r²SCAN predicts that ScNi9Sb2 in P4/mmm has a ΔH_f of -0.2 eV per atom. r²SCAN gives SrMg2Ag2In in P-3m1 a ΔH_f of -0.2 eV per atom. r²SCAN predicts that the Ir-Fe-Al compound Ir₂FeAl in P4/mmm has a ΔH_f of -0.6 eV per atom. r²SCAN predicts that the Ce-Pd-Pt-Sn compound Ce₃PdPt₂Sn₃ in P6̄2m has a ΔH_f of -1.1 eV per atom. r²SCAN+rVV10 predicts that C₁₆H₁₆O₄S in P1̄ has a ΔH_f of -0.2 eV per atom. r²SCAN gives TiV2AuN in P4/mmm a ΔH_f of -0.9 eV per atom. r²SCAN+rVV10 gives the cesium sodium rhenium sulfide CsNaReS₄ in P2₁/m a ΔH_f of -0.9 eV per atom. r²SCAN+rVV10 predicts that AgMn2Te4 in Fd-3m has a ΔH_f of -0.3 eV per atom. r²SCAN predicts that the Mg-Ta-Rh compound MgTa₂Rh₃ in P4/mmm has a ΔH_f of -0.5 eV per atom. r²SCAN predicts that Rh2ZnSn2 in P4/mbm has a ΔH_f of -0.4 eV per atom. r²SCAN predicts that Ba4Zn3In in Pmm2 has a ΔH_f of -0.3 eV per atom. r²SCAN gives Ag₃AsSe₃ in R3c a ΔH_f of -0.1 eV per atom. As measured, Ag3AsSe3 (R3c) has a formation enthalpy of -101.8 kJ/mol (powder, 298 K, EMF with solid electrolyte). r²SCAN predicts that Au3AlBi in P-1 has a ΔH_f of -0.1 eV per atom. r²SCAN gives the Ba-Rh-In compound Ba₄RhIn in C2/c a ΔH_f of -0.3 eV per atom. r²SCAN+rVV10 gives SbTe₄Ti in C2/m a ΔH_f of -0.4 eV per atom. r²SCAN+rVV10 predicts that Br₂F₅ in P1̄ has a ΔH_f of -0.9 eV per atom.